β-O2Pb | LDA | lattice parameter along the a axis 4.936 Å | c lattice constant 3.390 Å; vs experimental value: a = 4.94, c = 3.36 Å (rutile type)
SrBi2O6 (space group P-31m) | r2SCAN | lattice parameter along the a axis 5.571 Å | c lattice constant 5.369 Å; vs experimental value: a = 5.541, c = 5.34 Å (diffraction)